Calculated properties

DFT-PBEsol gives Ir2B (Fm-3m) (remark: doubtful) an intrinsic resistivity at 300 K of 15 μΩ·cm.
DFT-PBEsol predicts that cubic ZrN (pressure: 5 GPa) has an intrinsic resistivity at 300 K of 10 μΩ·cm. Experiment gives ZrN (NaCl type, Fm-3m) at ambient pressure a resistivity of 13.6 μΩ cm (298 K).
DFT-r2SCAN predicts that CsCl-type ScAg has an intrinsic resistivity at 300 K of 19 μΩ·cm.
DFT-PBEsol predicts that ScAuGe (#186) (remark: doubtful) has an intrinsic resistivity at 300 K of 54 μΩ·cm. When ScAuGe (P63mc) is measured, the resistivity is 60 μΩ cm (polycrystal, 300 K).
DFT-PBEsol gives B2 AuLu an intrinsic resistivity at 300 K of 19 μΩ·cm.
DFT-PBEsol gives AgSn (#164) (in the unit cell of AgAl) (remark: doubtful) an intrinsic resistivity at 300 K of 4 μΩ·cm.
DFT-r2SCAN gives rock-salt TiN (#225) an intrinsic resistivity at 300 K of 17 μΩ·cm. When TiN (Fm-3m) is measured, the resistivity is 22 μΩ cm (298 K).
DFT-PBEsol gives hcp Hf (P63/mmc) (at 2 GPa) an intrinsic resistivity at 300 K of 29 μΩ·cm. Experimentally, Hf (P63/mmc) at ambient pressure has a resistivity of 35 μΩ cm (293 K).
DFT-r2SCAN predicts that fluorite-type LaH₂ (#225) (+3% isotropic strain within the (001) plane) has an intrinsic resistivity at 300 K of 24 μΩ·cm. Experimentally, unstrained LaH2 (Fm-3m) has a resistivity of 30 μΩ cm (295 K).
DFT-PBEsol gives purple gold (AuAl₂) (-1% isotropic strain within the (001) plane) an intrinsic resistivity at 300 K of 6 μΩ·cm. Experimentally, unstrained AuAl2 (Fm-3m) has a resistivity of 8 μΩ cm (295 K, quoted from Jan et al.).
DFT-PBEsol predicts that 4H-Ag (#194) (pressure: 2.5 GPa) has an intrinsic resistivity at 300 K of 2 μΩ·cm. Measurements on Ag (Fm-3m) at ambient pressure find a resistivity of 1.59 μΩ cm (DC).
DFT-PBEsol gives rock-salt HfC (#225) an intrinsic resistivity at 300 K of 13 μΩ·cm. Measurements on it find a resistivity of 45 μΩ cm (rock salt).
DFT-r2SCAN predicts that NbWCN (#156) has an intrinsic resistivity at 300 K of 30 μΩ·cm.
DFT-PBEsol gives TiIr₃ (#139) an intrinsic resistivity at 300 K of 20 μΩ·cm.
DFT-PBEsol gives W₇Ti (#200) an intrinsic resistivity at 300 K of 34 μΩ·cm.
DFT-r2SCAN gives β1-Ni₃Si (remark: doubtful) an intrinsic resistivity at 300 K of 37 μΩ·cm. In experiments on it, the resistivity is 90 μΩ cm (295 K, upper end of the range 80–90 quoted in a review's table).
DFT-PBEsol predicts that fcc Cu (pressure: 12 GPa) has an intrinsic resistivity at 300 K of 1 μΩ·cm. In experiments on Cu (Fm-3m) at ambient pressure, the resistivity is 1.69 μΩ cm (293 K, pure).
DFT-PBEsol gives Ag₂Cd (#166) (in the unit cell of Ag₂In) an intrinsic resistivity at 300 K of 5 μΩ·cm.
DFT-r2SCAN gives Ti2AlC MAX phase (P63/mmc) an intrinsic resistivity at 300 K of 11 μΩ·cm. Experiment gives Ti2AlC (P63/mmc) a resistivity of 22.6 μΩ cm (298 K, electrical conductivity).
DFT-r2SCAN predicts that Al (#225) (pressure: 15 GPa) has an intrinsic resistivity at 300 K of 1 μΩ·cm. In experiments on Al (Fm-3m) at ambient pressure, the resistivity is 2.8 μΩ cm (293 K).
DFT-PBEsol gives Ta₃HfC₄ (#139) (in the unit cell of Ta₃NbC₄) an intrinsic resistivity at 300 K of 15 μΩ·cm.
DFT-r2SCAN predicts that gamma-MoC (#187) (pressure: 5 GPa) has an intrinsic resistivity at 300 K of 8 μΩ·cm. Experiment gives MoC (phase not stated) at ambient pressure a resistivity of 49 μΩ cm (293 K).
DFT-r2SCAN predicts that rock-salt ScAs (+1.2% isotropic strain within the (001) plane) has an intrinsic resistivity at 300 K of 20 μΩ·cm. When unstrained ScAs (Fm-3m) is measured, the resistivity is 219 μΩ cm (powder, 300 K, four-lead).
DFT-PBEsol gives white tin (Sn) an intrinsic resistivity at 300 K of 10 μΩ·cm. Experiment gives Sn (I41/amd) a resistivity of 11.5 μΩ cm (polycrystal, 273 K, handbook value).
DFT-r2SCAN gives CsCl-type RuSi an intrinsic resistivity at 300 K of 5 μΩ·cm.
DFT-PBEsol gives shandite-type Ni₃Sn₂S₂ (pressure: 2.5 GPa) an intrinsic resistivity at 300 K of 37 μΩ·cm. As measured, Ni3Sn2S2 (R-3m) at ambient pressure has a resistivity of 40 μΩ cm (polycrystal, 98% dense, 300 K, Linseis LSR3-800).
DFT-PBEsol predicts that NiAs-type ScTe ([0001] axis strained by +2.4%, remaining dimensions unchanged) has an intrinsic resistivity at 300 K of 53 μΩ·cm.
DFT-r2SCAN gives ScSe (P63/mmc) an intrinsic resistivity at 300 K of 35 μΩ·cm.
DFT-PBEsol predicts that HfTi2CN2 (P3m1) has an intrinsic resistivity at 300 K of 21 μΩ·cm.
DFT-PBEsol predicts that YIr₂Si₂ (#139) has an intrinsic resistivity at 300 K of 18 μΩ·cm.
DFT-PBEsol predicts that Be (#194) (under biaxial strain of +1.5% in the (10-10) plane, other dimensions fixed) has an intrinsic resistivity at 300 K of 4 μΩ·cm. Measurements on unstrained Be (hexagonal, P63/mmc) find a resistivity of 4 μΩ cm.
DFT-PBEsol gives TaMoCAs (#156) an intrinsic resistivity at 300 K of 56 μΩ·cm.